Simulation summary

Compound & Symmetry & Case & Method & Remark & Maximum zone-center phonon frequency (no LO-TO splitting) [cm^-1] & lab value \\
\hline
Nb3SnS7Se & #156 & - & r2SCAN+D3(BJ) & without LO-TO splitting & 384 & - \\
magnesium hafnium selenide MgHfSe3 & #148 & - & DFT-PBEsol & without LO-TO splitting & 240 & - \\
cubic Sr2Si & - & - & DFT-r2SCAN & without LO-TO splitting & 186 & - \\
GaAl2BP4 & Pmm2 & - & DFT-PBEsol & without LO-TO splitting & 649 & - \\
gadolinium vanadium oxide GdVO4 & #13 & keeping the GdTaO4 lattice & DFT-HSE06 & without LO-TO splitting & 868 & unstrained GdVO4 (I41/a): highest zone-centre phonon = 830 cm⁻¹ (Raman) \\
intermetallic Rh7Ga & #225 & under uniaxial strain of +0.8% in the [001] direction & DFT-HSE06 & without LO-TO splitting & 263 & - \\
intermetallic ZrCdGa2 & #123 & - & DFT-PBEsol & without LO-TO splitting & 216 & - \\
Hf2Pt2Se7Te & #156 & - & r2SCAN+rVV10 & without LO-TO splitting & 230 & - \\